Ta2MoWN4 (Amm2) / PET-OMat-S (machine-learned potential) / arithmetic mean of the Voigt and Reuss shear moduli: 185.3 GPa / Young's modulus E in the Hill approximation: 472.6 GPa / highest Γ-point phonon frequency of the simulation cell: 606.0 cm^-1 / Mo3WN4–Ta3WN4 mixing energy (P-6m2 endmembers as reference): -15.03 meV atom⁻¹ / VRH Poisson's ratio: 0.275 / longitudinal wave velocity of the polycrystalline aggregate: 6.618 km/s
TaMoCo2 (Cmmm, No. 65) / PET-OMAD-S (machine-learned potential) (remark: without LO-TO splitting) / top zone-centre optical mode: 246 cm^-1
GaB3As3Bi (P3m1) / HSE06 / bulk modulus: 102 GPa
ScCuOS (P4/nmm, No. 129) / HSE06 / ΔE_f: -2.1 eV per atom
Mg2La2Ag3AuGa2 (C2, No. 5) / r²SCAN / density of states within about 0.2 eV of the Fermi energy: 0.632 states/eV per atom
Hg2InAlI4 (P1) / r²SCAN / zero-frequency electronic refractive index (directional average): 2.275
Ba2SrIn3Sn3H3 (R3, No. 146) / r²SCAN / hole eff. mass (directional harmonic avg.): 0.083 m_0 / highest Γ-point phonon frequency of the simulation cell: 1100 cm^-1 / BaInSnH–SrInSnH mixing energy (P3m1 endmembers as reference): 0.336 meV atom⁻¹
coesite (SiO2), +2.4% biaxial strain in the (100) plane / r²SCAN / a: 7.127 Å / length of lattice vector b: 12.69 Å / length of lattice vector c: 7.306 Å / density: 2.802 g/cm³ / mean distance to the closest neighbouring atom: 1.619 Å / shortest Si–X distance (X in the first shell): 1.615 Å; vs observed: SiO2 (coesite (monoclinic), C2/c): a = 7.136, b = 12.369, c = 7.174 Å (single crystal, single-crystal X-ray diffraction, on the paper's own axes); unstrained SiO2 (α tridymite, C2/c): density 2270 kg/m³
WCdInF6 (P312, No. 149) / WC (remark: doubtful: the cells may be in different spin or electronic states, so their differences needn't come from the stated change) / ΔE_f: -1.9 eV per atom
CaCl2 (R-3m, No. 166) / r²SCAN+D3(BJ) (remark: doubtful: two programs disagree under rev-vdW-DF2) / phonon thermal conductivity perpendicular to the c-axis at room temperature: 4.229 W/m·K / lattice thermal conductivity parallel to c (300 K): 1.329 W/m·K; vs observed: CaCl2 (Pnnm): thermal conductivity 0.04 W/(cm K)
D022 VNi3, +1.6% uniaxial strain along [001] / LDA / lowest Γ-point phonon frequency excluding acoustic modes (imaginary reported as negative): 214.3 cm^-1
ordered Sn1.5Si1.5Pb (P3m1, No. 156), +0.5% biaxial strain in the (10-10) plane / r²SCAN / atomic volume: 31 Å3/atom
Ba2Sc2O5 (C2/m, No. 12) / HSE06 (remark: without LO-TO splitting) / top zone-centre optical mode: 616 cm^-1
Ta3W2V (P4/mmm) / HSE06 (remark: without LO-TO splitting) / top zone-centre optical mode: 229 cm^-1
AlB3N4 (P-43m, No. 215), -1.5% uniaxial strain along [110] / PET-OMAD-S+D3(BJ) (machine-learned potential) / atomic volume: 7 Å3/atom
ordered SrBr0.75Cl1.25 (Pm, No. 6), +3.6% shear strain between [100] and [010] / r²SCAN / E_strained − E_unstrained: 1.261 meV atom⁻¹ / stress in shear: 0.348 GPa
Li2TlAsS4 (I-42m, No. 121) / r²SCAN / calculated energy band gap: 1.7 eV
InGaBP3 (Imm2, No. 44) / PBEsol / bulk modulus: 95 GPa
NbAs (I41md) / PET-OMat-S (machine-learned potential) / highest Γ-point phonon frequency of the simulation cell: 277.6 cm^-1
TaNb2Au6Pb3 (Cmmm, No. 65) / HSE06 / density of states within about 0.4 eV of the Fermi energy: 0.490 states/eV per atom
LiSc2BiO6 (R3, No. 146), at 8 GPa / PBEsol / lowest Γ-point phonon frequency excluding acoustic modes (imaginary reported as negative): 168.1 cm^-1 / direction-averaged optical dielectric constant: 5.110 / zero-frequency electronic refractive index (directional average): 2.260 / optical birefringence (extraordinary minus ordinary): -0.079
CsRb3Fe2O4 (Amm2) / r²SCAN / ΔE_f: -1.3 eV per atom
Li2AcAlTe3S (Cm) / PBE0 / calculated energy band gap: 2.9 eV
AgBiF4 (P4/mmm) / PET-OMAD-S (machine-learned potential) / arithmetic mean of the Voigt and Reuss shear moduli: 23.44 GPa / Young's modulus E in the Hill approximation: 63.93 GPa / elastic tensor component C11: 135.6 GPa / elastic tensor component C12: 67.07 GPa / elastic tensor component C13: 52.19 GPa / elastic tensor component C33: 101.5 GPa